First-principles data

Task: estimate the GGA-PBEsol result for Co2Al5 in P63/mmc (under biaxial strain of +1.5% in the (0001) plane).
Answer: volume 14 Å³/atom
In the lab, unstrained Co2Al5 (P63/mmc) shows a volume of 13.67 Å³/atom (diffraction).

Task: estimate the GGA-PBE result for MgPb2S2Se in Immm.
Answer: volume 25 Å³/atom

Q: What does EAM (force field) give for L10 AuAg (under biaxial strain of +0.5% in the (100) plane)?
A: The volume is 17 Å³/atom.

Task: estimate the PET-OMat-S (machine-learned potential) result for Ni3Cu3In2 in R3m (at 3 GPa).
Answer: volume 13 Å³/atom

Task: estimate the WC result for HfSiO4 in P-6m2.
Answer: volume 23 Å³/atom
When HfSiO4 (I41/amd) is measured, the volume is 10.73 Å³/atom (diffraction).

Task: estimate the PBE+U result for NiP2F12 in I-42d.
Answer: volume 13 Å³/atom

Task: estimate the GGA-PBEsol result for double perovskite Sr2TiMoO6 in Fm-3m.
Answer: volume 12 Å³/atom

Q: What does GGA-PBEsol give for Nb2MoVS8 in Pm?
A: The volume is 17 Å³/atom.

Q: What does r²SCAN give for Li2Ga5 in P4/mbm?
A: The volume is 16 Å³/atom.

Task: estimate the PBE+U result for Cs2RbNi3F9 in P63/mmc.
Answer: volume 16 Å³/atom

Q: What does GGA-PBE give for Ga5P3As2 in R3m (under uniaxial strain of -3% in the [1-100] direction)?
A: The volume is 22 Å³/atom.

Task: estimate the PET-OMat-S (machine-learned potential) result for GeSiS2Se2 in C2 (remark: doubtful: it relaxed to a cell whose proportions differ from the given one's by over 8%).
Answer: volume 27 Å³/atom

Q: What does PET-OMAD-S+D3(BJ) (machine-learned potential) give for HgGaS2 in P-6m2?
A: The volume is 24 Å³/atom.

Q: What does GGA-PBEsol give for rhombohedral LaFeO3 in R-3c (at 2 GPa)?
A: The volume is 12 Å³/atom.
Experiment gives LaFeO3 (Pnma) at ambient pressure a volume of 12.14 Å³/atom (275 K, diffraction).

Task: estimate the GGA-PBE result for Ni3GeSi2 in Pmm2 (under biaxial strain of +2% in the (001) plane).
Answer: volume 13 Å³/atom

Task: estimate the r²SCAN result for NiCu5 in C2/m (under biaxial strain of +1% in the (001) plane).
Answer: volume 11 Å³/atom

Task: estimate the BLYP result for cubic perovskite SrNbO3 in Pm-3m (under biaxial strain of -2.25% in the (110) plane).
Answer: volume 13 Å³/atom
Measurements on unstrained SrNbO3 (Pnma) find a volume of 13.07 Å³/atom (diffraction).

Q: What does r²SCAN give for Bi2O3 in P-4b2?
A: The volume is 19 Å³/atom.
Experiment gives it a volume of 16.86 Å³/atom (diffraction).

Q: What does PET-OMat-S (machine-learned potential) give for Pb2ZrTiO6 in Amm2 (under uniaxial strain of -2% in the [010] direction)?
A: The volume is 15 Å³/atom.

Task: estimate the r²SCAN result for TiTaCoAl3 in Amm2 (under biaxial strain of +0.75% in the (010) plane).
Answer: volume 15 Å³/atom

Q: What does GGA-PBEsol give for K2NiF4-type Ba2SnO4 (under biaxial strain of +3% in the (110) plane)?
A: The volume is 17 Å³/atom.
Measurements on unstrained Ba2SnO4 (I4/mmm) find a volume of 16.17 Å³/atom (diffraction).

Task: estimate the PET-MAD-S 1.6 (machine-learned potential) result for MgScPtSi in P63mc (under uniaxial strain of -4.5% in the [1-100] direction).
Answer: volume 17 Å³/atom

Task: estimate the MACE-MPA-0 (machine-learned potential) result for Hf2Ti2VN5 in Imm2.
Answer: volume 10 Å³/atom

Q: What does PET-OMat-S (machine-learned potential) give for AuCu3-type ScGa3?
A: The volume is 18 Å³/atom.
Measurements on it find a volume of 17.17 Å³/atom (diffraction).